DFT results

Calculations on Co at the Ir position in IrPd7 (Fm-3m) (1 in every 4 substituted) with LDA (remark: doubtful) yield a mean density of states in a window of roughly ±0.4 eV centred on EF of 1.708 states/eV per atom.
Calculations on the (100) RbNaZnS2 surface (C2/c) (t_film = 10.1 Å) with r²SCAN+SOC (remark: doubtful: it includes the strain energy of another functional's geometry) yield a γ_surf of 0.55 J m⁻².
With LDA, we obtain for Sr2Sb2O7 (Cmc21) a theoretical VBM–CBM gap of 0.00 eV. In the lab, Sr2Sb2O7 (Imma) shows a band gap of 3.86 eV (powder, UV-vis diffuse reflectance).
Calculations on the (010) surface of Bi3SbTe2 (C2/c) (20.9 Å film) with r²SCAN yield a γ_surf of 0.22 J m⁻².
With LDA, we obtain for a neutral Ti monovacancy in Ti2IrAl3 (P63/mmc) (periodic cell with 36 atoms) a mean density of states in a window of roughly ±0.4 eV centred on EF of 0.970 states/eV per atom, a net spin magnetic moment per cell of 0.004 Bohr magnetons and a maximum local spin moment of 0.001 Bohr magnetons.
With r²SCAN, we obtain for BaGe7As3P9 (P1) an atomic volume of 22.5 Å³ per atom.
With r²SCAN+rVV10, we obtain for the (10-11) Co2Sb3 surface (R-3c) (t_film = 10.5 Å) a mean density of states in a window of roughly ±0.2 eV centred on EF of 0.805 states/eV per atom.
Calculations on ordered Mg0.5Zn1.5Pt3Si (R3m) with HSE (remark: doubtful: it includes the strain energy of another functional's geometry) yield a mixing energy relative to Mg2Pt3Si and Zn2Pt3Si in the R-3m structure of -4.804 meV atom⁻¹.
With GGA-PBEsol, we obtain for a neutral Ta monovacancy (site 3 of 3) in Hf3Ta3NbC7 (P1) (relative to the pure elements, supercell of 28 atoms) (remark: doubtful: it relaxed to a cell whose proportions differ from the given one's by over 8%) a formation energy E_f of 6.53 eV.
With r²SCAN, we obtain for the (110) surface of Ga2GeBi (I-42d) (4.2 Å film) a workfunction of 4.26 eV.
Calculations on the (001) LuNiAl2 surface (Cmcm) (t_film = 6.8 Å) with BLYP yield a mean density of states in a window of roughly ±0.2 eV centred on EF of 0.767 states/eV per atom.
Calculations on BiSb3Si6S18 (P3) with LDA (remark: doubtful: it includes the strain energy of another functional's geometry) yield an enthalpy of formation of -0.48 eV atom⁻¹.
With HSEsol, we obtain for the (10-11) La2CuAl6Si4 surface (R-3m) (t_film = 7.2 Å) a mean density of states in a window of roughly ±0.2 eV centred on EF of 0.243 states/eV per atom.
With WC, we obtain for Si substituting for Be in zinc-blende BeS (F-43m) (1 in 27) (remark: doubtful: it includes the strain energy of another functional's geometry) a substitution energy of 4.67 eV.
Calculations on LiRhS2 (P-3m1) with rev-vdW-DF2 yield an elastic stiffness coefficient c44 of 34.35 GPa, a Voigt-Reuss-Hill Poisson ratio ν_VRH of 0.268, a longitudinal wave velocity of the polycrystalline aggregate of 5.298 km/s, a polycrystalline transverse sound velocity of 2.981 km/s and a ΘD (elastic) of 395.4 K.
With OFR2, we obtain for Ge at the C position (site 3 of 3) in Ta6C3N (R3) (1 in every 12 substituted) a mean density of states in a window of roughly ±0.4 eV centred on EF of 0.382 states/eV per atom.
Calculations on Ga at the Te position in SrTeO3 (P21/c) (1 in every 8 substituted) with r²SCAN+rVV10 yield a net spin magnetic moment per cell of 1 Bohr magnetons and a maximum local spin moment of 0.223 Bohr magnetons.
With HSE06+D3, we obtain for ordered Hf0.5Zr0.5S2 (P2/m) an atomic volume of 23.5 Å³ per atom.
With HSE, we obtain for the (010) surface of LaVOSe2 (C2/m) (7.8 Å film) a magnetic moment of 0.40 μB/atom.
With r²SCAN, we obtain for a neutral Pt antisite on the As site in Pt5TlAs (P4/mmm) (relative to the pure elements, supercell of 28 atoms) a formation energy E_f of 2.34 eV.
Calculations on Cl at the O position (5-fold site) in RbLiCrO4 (P31c) (1 in every 24 substituted) with vdW-DF-C09 yield a net spin magnetic moment per cell of 1 Bohr magnetons and a maximum local spin moment of 0.805 Bohr magnetons.
With HSE, we obtain for Sr2NH (R-3m) an enthalpy of formation of -0.61 eV atom⁻¹.
With LDA, we obtain for CdSn7O8 (Pmm2) an atomic volume of 16.7 Å³ per atom.
Calculations on ZrRuIrAl (F-43m) with PET-OMat-S+D3(BJ) (machine-learned potential) yield a wavenumber of the lowest-lying optical phonon at the Brillouin zone centre (negative if imaginary) of 192.6 cm^-1.
Calculations on Ti2MoAu (P4/mmm) with r²SCAN+SOC yield an atomic volume of 16.2 Å³ per atom.
Calculations on Sn3Ge2 (I-4m2) with r²SCAN yield a mean density of states in a window of roughly ±0.4 eV centred on EF of 0.062 states/eV per atom.
Calculations on MnCr2TiSe6 (R3) with PBEsol+DMFT yield a max. long-lived d moment (PM state) of 4.608 Bohr magnetons and a largest equal-time local magnetic moment of any d shell of 4.654 Bohr magnetons.
With r²SCAN, we obtain for RbScFeCl6 (P312) a theoretical widest DOS gap near the Fermi level EF of 1.656 eV and a theoretical energy gap between occupied and unoccupied states of 0.882 eV.
Calculations on a neutral Mg monovacancy in Mg6Y2Zr (P6/mmm) (periodic cell with 27 atoms) with GGA-PBEsol yield an avg. 1NN radial relaxation around the defect (+ outward, − inward) of -0.067 Å and a maximum displacement of a host atom from its unrelaxed position of 0.481 Å.
Calculations on ZrCr3Mo3P4 (P-6m2) with SevenNet-l3i5 (machine-learned potential) yield an atomic volume of 14.1 Å³ per atom.
Calculations on Li at the Au position (12-fold site) in MgAu5Bi (P4/mmm) (1 in every 20 substituted) with vdW-DF-cx yield a mean density of states in a window of roughly ±0.4 eV centred on EF of 0.349 states/eV per atom.
With WC, we obtain for the (110) surface of MgSc2Co (P4/mmm) (6.6 Å film) a maximum local spin moment of 0.000 Bohr magnetons.